Benchmark for NdGa (Cmcm)

Volume. Calculations give 25.23 Å³/atom with DFT-PBEsol, 26.53 Å³/atom with PET-OMat-S (machine-learned potential), 26 Å³/atom with r2SCAN+rVV10, 26.53 Å³/atom with DFT-PBE and 26.38 Å³/atom with DFT (r2SCAN). Experiment gives 26.04 Å³/atom (diffraction).